DFT results

NaV2O4 (C2/c, No. 15)
functional: B3LYP
V spin magnetic moment m_s: 1.15 μ_B

Co2B (dicobalt boride) (I4/mcm, No. 140)
functional: rVV10
average volume per atom: 8.8 Å³/atom
measured: volume 8.85 Å³/atom (diffraction)

rocksalt strontium monotelluride (Fm-3m, No. 225)
functional: vdW-DF2
a-axis length: 6.847 Å
measured: a = 6.65 Å (rock salt)

MnP-type rhodium monogermanide
functional: HSE06+D3
a-axis length: 5.623 Å
b-axis length: 3.159 Å
c lattice constant: 6.415 Å
measured: a = 5.704, b = 3.215, c = 6.504 Å (orthorhombic MnP-type, Pnma setting, single crystal X-ray diffraction, on the paper's own axes)

xenotime terbium(III) phosphate
functional: r²SCAN, harmonic
maximum phonon frequency at Γ with the non-analytical term correction: 1183 cm⁻¹

AlO(OH) (Pmn21)
functional: r²SCAN
a-axis length: 2.832 Å
b-axis length: 4.226 Å
c lattice constant: 4.715 Å
measured: a = 2.832, b = 4.224, c = 4.713 Å (diffraction, on the paper's own axes)

Eu9MgB20O41S2 (P63/m, No. 176)
functional: revPBE
E_f: -2.47 eV atom⁻¹

pyrite-type OsS2 (Pa-3)
functional: r²SCAN-L
a-axis length: 5.672 Å
measured: a = 5.62 Å

rocksalt lead monotelluride
functional: r²SCAN
E_f: -0.51 eV atom⁻¹
measured: formation enthalpy -70.6 kJ/mol (at 298 K)

demicheleite-(Br) (bismuth thiobromide), at the r2SCAN+rVV10 geometry
functional: HSE06
computed energy band gap: 2.68 eV
measured: band gap 1.88 eV (SbSI type)

Sr2YNbO6 (P21/c)
functional: r²SCAN
static dielectric constant κ: 30.3
measured: static permittivity 32 (ceramic, microwave frequency)

Cr2N (P-31m)
functional: B3LYP
Cr spin magnetic moment m_s: 2.48 μ_B

β-plumbic oxide (P42/mnm, No. 136)
functional: LDA
E_f: -1.10 eV atom⁻¹
measured: formation enthalpy -276.6 kJ/mol (β, tetragonal, 298 K)

elpasolite caesium silver bismuth bromide
functional: vdW-DF2
elastic constant C33: 35.1 GPa
elastic constant C44: 6.2 GPa
elastic constant C66: 6.2 GPa
measured: C44 8.56 GPa (single crystal, inelastic X-ray scattering)

klockmannite cupric selenide (P63/mmc, No. 194)
functional: MS2
computed energy band gap: 0.00 eV

Li2O (dilithium oxide) (Fm-3m, No. 225)
functional: optB88-vdW
average volume per atom: 8.1 Å³/atom
measured: volume 8.22 Å³/atom (diffraction)